At the GW (G0W0 from PBEsol) level, cubic STO (at the lattice parameters of BaTiO3) shows a theoretical band gap Eg of 3.06 eV. Experiment gives unstrained SrTiO3 (Pm-3m) a band gap of 3.2 eV (bulk).

At the r2SCAN meta-GGA level, FeSi-type ruthenium monosilicide shows a theoretical band gap Eg of 0.29 eV. In experiments on RuSi (P213), the band gap is 0.26 eV (electrical transport).

At the HSE06@PBE level, ordered Mg0.5Zn0.5GeO3 (R3, #146) (uniaxial strain ε = -0.8% along [11-20]) shows a theoretical band gap Eg of 4.86 eV.

At the WC level, HfZr2N3 (P-3m1, #164) (uniaxial strain ε = +2.4% along [11-20]) shows a theoretical band gap Eg of 0.00 eV.

According to DFT (PBEsol), Co2Pt5RuSi8 (Cm) has a theoretical band gap Eg of 0.00 eV.

According to DFT-LDA, ZrWC2 (Pmm2, #25) (uniaxial strain ε = -3% along [001]) has a theoretical band gap Eg of 0.00 eV.

At the DFT (PBEsol) level, a 2D slab of antimony(III) telluride (uniaxial strain of +0.8% parallel to the shortest primitive vector) shows a theoretical band gap Eg of 0.64 eV.

According to TPSS, strontium magnesium tungstate (P4/mbm, #127) has a theoretical band gap Eg of 0.00 eV. In experiments on Sr2MgWO6 (I4/m), the optical gap is 3.6 eV (onset of absorption, approximate).

According to optB88-vdW, NiAs-type chromium monotelluride (uniaxial strain ε = -1% along [11-20]) has a theoretical band gap Eg of 0.00 eV. In the lab, unstrained CrTe (B8_1 (NiAs type), P63/mmc) shows a band gap of 0 eV (metallic, no gap).

According to DFT (PBE), Ir2CoNi5Si8 (Pm) (+3% biaxial strain in the (001) plane) has a theoretical band gap Eg of 0.00 eV.

At the HSE06 hybrid DFT level, titanium nitride fluoride (F-43m, #216) (at the lattice parameters of HfNF) shows a theoretical band gap Eg of 2.76 eV.

At the TPSS level, ScTi3C4 (Cmmm, #65) (+1.5% isotropic strain within the (010) plane) shows a theoretical band gap Eg of 0.00 eV.